Cu4Al3 [C2/m] was studied in r2SCAN meta-GGA, where its volume equals 12.8 Å³ per atom. Within CHGNet 0.3.0 (machine-learned potential), As2 Ba1 Ni2 [I4/mmm, tetragonal] (P = 20 GPa) is found to have a volume of 16.3 Å³ per atom. boron nitride [P-6m2, hexagonal] (ε<sub>biax</sub> = +1.5% in the (0001) plane) was studied in GW (G0W0 from PBE), where its calculated smallest direct gap equals 5.957 eV. Experiment gives BN (hexagonal (layered), P63/mmc) a smallest direct gap of 6.42 eV (film, 300 K, photocurrent excitation spectroscopy). Mo1 Nb1 Se4 [P-6m2, hexagonal] was studied in PET-MAD-S 1.6 (machine-learned potential) (remark: doubtful: it includes the strain energy of another functional's geometry), where its formation energy equals -0.84 eV per atom.